DFT results

## Sc2TaNbO8 (space group P2), neutral Cu interstitial, 24-atom cell, from the pure elements
optB88-vdW results
remark: doubtful: it includes the strain energy of another functional's geometry
formation energy: 3.9 eV

## SnPbF4 (space group P4/mmm)
PBEsol results
volume: 17 Å³ per atom

## HfNbO4 (space group P-4m2)
PBEsol results
volume: 11 Å³ per atom

## pyrite-type PdSe<sub>2</sub>(010) surface, 6.4 Å film
PBEsol results
mean distance to the nearest neighbour: 2.463 Å
distance between the film's outermost nuclei: 4.631 Å
shortest distance between two atoms: 2.438 Å

## ScGa2Al3N6 (space group C2/m)
HSEsol results
theoretical band gap: 4.1 eV

## RuNiGe2 (space group P21), (100) surface, 9.5 Å film
LDA results
work function: 4.6 eV

## Bi<sub>2</sub>Sb<sub>2</sub>SnTe<sub>7</sub> (space group P-3m1), neutral antisite Sn on the Bi sublattice, 36-atom cell, from the pure elements
PET-OMat-S+D3(BJ) (machine-learned potential) results
formation energy: -0.2 eV

## BiSbTe<sub>3</sub> (space group R3m), isolated sheet, 1 layer
LDA results
theoretical smallest direct gap: 1.025 eV

## Mo4S5Se3 (space group P3m1), neutral S vacancy (site 4 of 5), 36-atom cell, from the pure elements
PET-OMat-S (machine-learned potential) results
remark: doubtful: it includes the strain energy of another functional's geometry
formation energy: 2.9 eV

## CGeSi<sub>2</sub> (space group Pmm2), neutral antisite C on the Si sublattice (next to 2 Ge and 2 Si), 32-atom cell, from the pure elements
PBE results
formation energy: 0.0 eV

## In2Al2Se3Te3, neutral Te-on-Se antisite (next to 1 Al and 2 In) in a sheet, 20-atom cell
PBE results
remark: doubtful
electron affinity: 4.8 eV

## r-BN, isolated sheet, 1 layer
LDA results
cleavage energy: 0.2 J/m²

## S<sub>8</sub>SiSn<sub>3</sub>, isolated sheet
PBEsol results
ionization potential: 6.6 eV

## C<sub>5</sub>Nb<sub>2</sub>Ta<sub>3</sub>(010) surface (space group Immm), 6.7 Å film
PBEsol results
work function: 3.5 eV

## BaLaMg<sub>4</sub> (space group F-43m), neutral La self-interstitial, 24-atom cell
PBEsol results
density of states within about 0.4 eV of the Fermi level: 0.862 states/eV per atom

## Hg<sub>4</sub>MgTe<sub>5</sub>(100) surface (space group I-4m2), 9.2 Å film
PBEsol results
theoretical smallest direct gap: 0.775 eV

## HfS<sub>2</sub>Se<sub>2</sub>Ti (space group Pm), isolated sheet, 1 layer
rev-vdW-DF2 results
remark: doubtful: it includes the strain energy of another functional's geometry
formation energy: -1.3 eV per atom

## BrCd<sub>2</sub>ClH<sub>2</sub>O<sub>2</sub>(11-20) surface (space group P3m1), 5.5 Å film
r²SCAN results
theoretical smallest direct gap: 3.238 eV

## Ga<sub>8</sub>S<sub>3</sub>Se<sub>5</sub> (space group Cm), isolated sheet, 1 layer
HSE06@PBE results
theoretical smallest direct gap: 3.114 eV

## CaSSrTe (space group R3m), neutral antisite S on the Te sublattice, 28-atom cell, from the pure elements
PBE results
formation energy: -0.8 eV

## InGaAlP3 (space group Imm2), (010) surface, 4.0 Å film
PBEsol results
electron affinity: 3.9 eV

## AsIn<sub>3</sub>NP (space group P3m1)
PBE results
density of states within about 0.2 eV of the Fermi level: 0.117 states/eV per atom

## Ga2TeSe (space group R3m), sheet, 2 layers
PBE+D3(BJ) results
mean distance to the nearest neighbour: 2.518 Å
height between the outermost atoms: 13.06 Å
mean spacing of the layers: 8.149 Å

## corundum-type O<sub>3</sub>Ti<sub>2</sub> (space group R-3c)
SevenNet-0 (machine-learned potential) results
volume: 11 Å³ per atom
experiment: volume = 10.44 Å³/atom (diffraction)